Computed values

Calculations on CuPt-ordered In$_{0.5}$Al$_{0.5}$P (R3m, No. 160) with AK13 yield a calculated electronic band gap of 2.48 eV. Measurements on In0.5Al0.5P (alloy, F-43m) find a smallest direct gap of 2.61 eV (film, 6e+17 carriers per cm³, p-type cladding layer in laser structure, photoreflectance).
Calculations on AtCl$_{2}$Li$_{3}$ (Imm2, No. 44) ((001) biaxial strain, ε = +1.2%) with HISS yield a calculated electronic band gap of 4.62 eV.
With PET-OMAD-S (machine-learned potential), we obtain for C$_{2}$SiTi (P3m1, No. 156) (at a pressure of 12 GPa) an average volume per atom of 10.9 Å^3/atom.
Calculations on CoNi$_{4}$ (Immm, No. 71) with r2SCAN yield an average volume per atom of 10.5 Å^3/atom.
With OFR2, we obtain for Ag$_{3}$Al$_{2}$La$_{2}$Ni (P3m1, No. 156) (lattice fixed to that of La$_{2}$Pd$_{3}$NiAl$_{2}$) a calculated electronic band gap of 0.00 eV.
Calculations on L12 Ir$_{3}$Ti with LDA yield an average volume per atom of 13.8 Å^3/atom. When Ir3Ti (Pm-3m) is measured, the volume is 14.36 Å³/atom (diffraction).
With r2SCAN, we obtain for anatase TiO2 (I41/amd) (-1% biaxial strain in the (100) plane) a calculated electronic band gap of 2.51 eV. Experiment gives unstrained TiO2 (anatase, I41/amd) a band gap of 3.2 eV.
With PBEsol, we obtain for AlInMgO$_{4}$ (R3m, No. 160) a ΔE$_{f}$ of -2.50 eV atom⁻¹.
With HSEsol, we obtain for MgI$_{2}$ (magnesium iodide) (R-3m, No. 166) a calculated E$_{g}$^dir of 4.593 eV.
With r2SCAN, we obtain for AlRh$_{2}$Zn (Fm-3m, No. 225) an average volume per atom of 13.2 Å^3/atom.
Calculations on PdRh$_{2}$Zn$_{3}$ (P4/mmm, No. 123) with optB86b-vdW yield an average volume per atom of 13.6 Å^3/atom.
Calculations on CaIrGe2 (R-3m) with PBEsol yield a θ$_{D}$ from the mean sound velocity of 238.9 K.
Calculations on GaPt$_{2}$Ti$_{3}$ (P4/mmm, No. 123) with LDA yield an average volume per atom of 14.7 Å^3/atom.
With r2SCAN, we obtain for BaF$_{6}$Re (R-3, No. 148) a calculated electronic band gap of 2.65 eV.
With r2SCAN, we obtain for La2PSe (P4/mmm) a basal-plane ρ$_{e}$-ph at 300 K of 19.43 μΩ cm, a c-axis electron-phonon resistivity at 300 K of 19.39 μΩ cm, a total EPC strength λ of 0.250 and an electron mean free path at 300 K of 10.50 nm.
Calculations on SiO$_{2}$ (silicon dioxide) (I4$_{1}$/amd, No. 141) with LC-ωPBE yield a calculated E$_{g}$^dir of 15.24 eV. As measured, SiO2 (P42/mnm) has an optical gap of 8.75 eV (single crystal, 290 K, optical absorption threshold).
Calculations on AlO$_{3}$Sn (P-31m, No. 162) with LDA yield an electron band mass of 0.35 mₑ.
With LDA, we obtain for Al$_{4}$GaN$_{3}$Sb$_{2}$ (C2, No. 5) a density of states within about 0.2 eV of the Fermi energy of 0.237 states/eV per atom.
Calculations on ScTiW4 (F-43m) with AM05 yield a density of states within about 0.2 eV of the Fermi energy of 0.740 states/eV per atom.
With PBEsol, we obtain for AgGeHgNaSSe$_{3}$ (P1, No. 1) a Voigt–Reuss–Hill shear modulus of 10.67 GPa, a VRH Young's modulus of 28.66 GPa, a highest zone-center phonon frequency of the computed cell of 357.1 cm⁻¹, an isotropic Poisson ratio (VRH) of 0.343, a longitudinal sound velocity v$_{l}$ (polycrystalline) of 2.874 km/s and a polycrystalline transverse sound velocity of 1.404 km/s.
With PBEsol, we obtain for ScZrV2Bi2 (I4mm) (on the lattice of ScZrV2Sb2) (remark: without LO-TO splitting) a highest phonon wavenumber at q = 0 (without LO–TO splitting) of 298 cm⁻¹.
Calculations on InMg$_{2}$ (P-62m, No. 189) with TPSS (remark: doubtful) yield a density of states within about 0.2 eV of the Fermi energy of 0.342 states/eV per atom.
Calculations on SrPt3Si2 (P6/mmm) with HISS (remark: doubtful) yield a density of states within about 0.2 eV of the Fermi energy of 0.466 states/eV per atom.
With HSE06, we obtain for BiS$_{3}$Sb (P2$_{1}$/m, No. 11) a calculated E$_{g}$^dir of 1.605 eV.
Calculations on BaMgTl$_{3}$ (I-4m2, No. 119) with rSCAN yield a density of states within about 0.2 eV of the Fermi energy of 0.362 states/eV per atom.
Calculations on Cu$_{2}$Mg$_{3}$NiY$_{6}$ (Cmmm, No. 65) ((010) biaxial strain, ε = -1%) with PBEsol (remark: without LO-TO splitting) yield a highest phonon wavenumber at q = 0 (without LO–TO splitting) of 227 cm⁻¹.
With r2SCAN, we obtain for Mg$_{2}$Si (magnesium silicide) (P-62m, No. 189) an average volume per atom of 19.4 Å^3/atom. When Mg2Si (Fm-3m) is measured, the volume is 21.34 Å³/atom (diffraction).
With LDA, we obtain for LaSF (P-6m2) a calculated E$_{g}$^dir of 1.354 eV. In the lab, LaSF (P4/nmm) shows an optical gap of 2.8 eV (at an unstated temperature).
Calculations on SrBiAsO6 (P312) (+2.4% biaxial strain in the (0001) plane, other dimensions held) with PBEsol (remark: without LO-TO splitting) yield a highest phonon wavenumber at q = 0 (without LO–TO splitting) of 615 cm⁻¹.
Calculations on alpha-Sr2VO4 (I4/mmm) with r2SCAN yield a lowest zone-center optical phonon frequency (negative if imaginary) of 126.4 cm⁻¹.
With r2SCAN, we obtain for GeHfPd (F-43m, No. 216) a ΔE$_{f}$ of -0.80 eV atom⁻¹.
Calculations on gamma-NOTa (uniaxial strain ∥ [001]: -4.5%, transverse dimensions constant) with PBEsol yield a total (electronic + ionic) dielectric constant of 51.0.